Computed values

Compound & Space group & Case & expt. & Functional & Result \\
\hline
Sc4HfNi5 & P4/mmm & - & - & r²SCAN & average volume per atom 15.7 Å3/atom \\
tetragonal FePt$_3$ & No. 123 & - & FePt3 (Pm-3m): ordered moment = 3.3 μB (for Fe, neutron diffraction) & r2SCAN+rVV10 & electronic DOS in a window of about ±0.4 eV centered on the Fermi energy 0.697 states/eV per atom; largest atomic spin magnetic moment 3.614 μB \\
tetragonal Ta$_5$Ru & No. 123 & (110)-oriented surface, d$_{slab}$ = 4.5 Å & - & MS-PBEl & vacuum work function 4.38 eV \\
orthorhombic Sr$_2$La$_2$O$_5$ & No. 64 & (001)-oriented surface, d$_{slab}$ = 10.2 Å & - & GGA-PBEsol & γ$_{surf}$ 1.34 J m⁻² \\
BaHfAs2 & R-3m & (11-20) surface, 8.0 Å film & - & GGA-PBEsol & conduction band minimum below the vacuum level 3.26 eV \\
ZrTeS$_4$ & - & neutral zirconium antisite on the tellurium site (Zr$_{\mathrm{Te}}$) in a sheet, 36-site supercell & - & HSE & VBM depth below vacuum 6.62 eV \\
triclinic Hf$_3$Ta$_2$NbC$_6$ & No. 2 & neutral niobium antisite on the hafnium site (Nb$_{\mathrm{Hf}}$) (site 1 of 2), 24-atom supercell, referenced to the pure elements & - & SevenNet-0 (machine-learned potential) & defect formation energy 1.05 eV \\
tetragonal PbTiO3 & P4mm & Ru substituting for Ti, 1 in 8 & - & GGA-PBEsol & calculated energy separation between the highest filled and lowest empty states 0.196 eV \\